Calculated properties

We ran r2SCAN+rVV10 on BaBS3 (P21/c) and found that its volume is 25 Å³ per atom.

We ran DFT (r2SCAN) on Mg4Au3In (No. 166) and found that its volume is 18 Å³ per atom.

When TlSmTe2 (No. 166) is calculated with r2SCAN+rVV10, the volume is 35 Å³ per atom.

When TaGa2 (No. 65) is calculated with DFT (r2SCAN), the volume is 16 Å³ per atom.

When BaAl2Si2 (No. 139) is calculated with DFT (r2SCAN), the volume is 23 Å³ per atom. As measured, BaAl2Si2 (Pnma) has a volume of 23.17 Å³/atom (90 K, diffraction).

When V2O2(OH)3 (No. 8) is calculated with r2SCAN+U+rVV10, the volume is 9 Å³ per atom.

When Sr2GaN (No. 63) is calculated with hybrid DFT (HSE06), the volume is 25 Å³ per atom.

When Heusler Rh2CuSn (No. 225) is calculated with DFT (r2SCAN), the volume is 15 Å³ per atom. As measured, Rh2CuSn (Fm-3m) has a volume of 14.51 Å³/atom (diffraction).

We ran DFT (r2SCAN) on CaNiSb2 (No. 129) and found that its volume is 23 Å³ per atom.

We ran DFT (r2SCAN) on Ba3Nb4O13 (No. 15) and found that its volume is 20 Å³ per atom.

We ran DFT (r2SCAN) on Li2ZnSnO4 (No. 119) and found that its volume is 10 Å³ per atom.

We ran DFT (r2SCAN) on Y16TiRh15 (Fm-3m) and found that its volume is 20 Å³ per atom.